{"compound": "Sc5ZrCu4", "space_group": "P4/mmm", "method": "r2SCAN meta-GGA", "energy of formation [eV/atom]": -0.20}
{"compound": "orthorhombic Ti3N2", "space_group": "Immm, no. 71", "method": "r2SCAN+rVV10", "shear modulus [GPa]": 135, "Young's modulus [GPa]": 337}
{"compound": "Y5Si2As2", "space_group": "Cmce", "method": "r2SCAN meta-GGA", "net moment [μB/atom]": 0.00}
{"compound": "Ca2Au5Zn5", "space_group": "Pmmm", "system": "(001) surface, another cut", "method": "r2SCAN meta-GGA", "surface energy [J/m2]": 0.96}
{"compound": "hexagonal CoNb3Se8", "space_group": "P-6m2, no. 187", "method": "r2SCAN+rVV10", "energy of formation [eV/atom]": -0.78}
{"compound": "ScCo3P2", "space_group": "C2/m", "system": "(11-3) surface", "method": "r2SCAN meta-GGA", "adsorption energy of COOH by r2SCAN [eV]": -2.39, "adsorption energy of HCOO by r2SCAN [eV]": -2.78, "adsorption energy of COOH less that of HCOO by r2SCAN [eV]": 0.389}
{"compound": "orthorhombic Gd2Ru2In", "space_group": "Immm, no. 71", "method": "r2SCAN meta-GGA", "density [g/cm³]": 9.64, "energy above competing phases [meV/atom]": 31, "cohesive energy [eV/atom]": 4.98, "states at Fermi level [per eV per atom]": 0.68}
{"compound": "tetragonal Cu4Ge", "space_group": "I4/m, no. 87", "method": "r2SCAN meta-GGA", "net moment [μB/atom]": 0.00}
{"compound": "tetragonal LaCoB", "space_group": "P4/nmm, no. 129", "method": "r2SCAN+rVV10", "volume [Å³/atom]": 17.8}
{"compound": "hexagonal Hg11Tl", "space_group": "P6/mmm, no. 191", "method": "r2SCAN+rVV10", "energy of formation [eV/atom]": -0.01}
{"compound": "orthorhombic SrLa3MgAlO8", "space_group": "Amm2, no. 38", "method": "r2SCAN meta-GGA", "remark": "without LO-TO splitting", "top optical phonon [cm-1]": 738}
{"compound": "orthorhombic ditungsten carbide(101) surface", "method": "r2SCAN meta-GGA", "surface energy [J/m2]": 2.93}
{"compound": "orthorhombic zirconium(IV) nitride(201) surface", "method": "r2SCAN+D4", "remark": "may be polar", "surface energy [J/m2]": 2.08}
{"compound": "Ba3Y2WO9", "space_group": "Immm", "method": "HSE06 hybrid DFT", "computed band gap [eV]": 3.52}
{"compound": "orthorhombic La2Zn5Al(150) surface", "space_group": "Cmcm, no. 63", "method": "r2SCAN+rVV10", "surface energy [J/m2]": 1.26}
{"compound": "orthorhombic Sr2Rh3P3", "space_group": "Immm, no. 71", "method": "r2SCAN meta-GGA", "volume [Å³/atom]": 18.1}
{"compound": "monoclinic Cu2HgSnTe3S", "space_group": "Cm, no. 8", "method": "r2SCAN+rVV10", "volume [Å³/atom]": 27.4}
{"compound": "orthorhombic Y4Sb3Se", "space_group": "Cmmm, no. 65", "method": "r2SCAN meta-GGA", "shear modulus [GPa]": 43, "Young's modulus [GPa]": 106}
{"compound": "wurtzite magnesium telluride", "space_group": "P63mc, no. 186", "method": "r2SCAN meta-GGA", "shear modulus [GPa]": 13, "Young's modulus [GPa]": 35}
{"compound": "orthorhombic Ti2Zn3Al3(112) surface", "space_group": "Pmmm, no. 47", "method": "RPBE", "adsorption energy of O by RPBE [eV]": -1.99}
{"compound": "Nb2CS MAX phase", "method": "r2SCAN+rVV10", "computed band gap [eV]": 0.00, "measured": "band gap 0 eV (a metal, no gap)"}
{"compound": "Sr2PbN2", "space_group": "P42/mbc", "method": "r2SCAN meta-GGA", "computed band gap [eV]": 0.10}
{"compound": "orthorhombic aluminum hydroxide", "space_group": "P212121, no. 19", "method": "HSE06 hybrid DFT", "volume [Å³/atom]": 6.7, "measured": "Al(OH)3 (P21/c): volume 7.54 Å³/atom (diffraction)"}
{"compound": "tetragonal Ba3CoO5", "space_group": "I4/mcm, no. 140", "method": "r2SCAN+U", "net moment [μB/atom]": 0.00}
{"compound": "monoclinic KLaSiSe4", "space_group": "P21, no. 4", "method": "r2SCAN meta-GGA", "density [g/cm³]": 4.15, "energy above competing phases [meV/atom]": -45, "cohesive energy [eV/atom]": 4.30}
{"compound": "tetragonal Y2BeC2", "space_group": "I4/mmm, no. 139", "method": "r2SCAN+rVV10", "net moment [μB/atom]": 0.00}
{"compound": "orthorhombic BaLaAuS3", "space_group": "Cmcm, no. 63", "method": "r2SCAN meta-GGA", "bulk modulus [GPa]": 51}
{"compound": "C6O3N6", "space_group": "P21/c", "method": "r2SCAN+rVV10", "bulk modulus [GPa]": 10}
{"compound": "Nb7Ni6 μ phase", "method": "r2SCAN meta-GGA", "shear modulus [GPa]": 93, "Young's modulus [GPa]": 243}
{"compound": "tetragonal Sr2Bi", "space_group": "I4/mmm, no. 139", "method": "r2SCAN+rVV10", "energy of formation [eV/atom]": -0.95}
{"compound": "monoclinic Zn2Al2S5", "space_group": "C2, no. 5", "method": "r2SCAN meta-GGA", "volume [Å³/atom]": 20.6}
{"compound": "monoclinic Bi4Te3S3", "space_group": "Cm, no. 8", "method": "optB86b-vdW", "density [g/cm³]": 7.18, "energy above competing phases [meV/atom]": 11}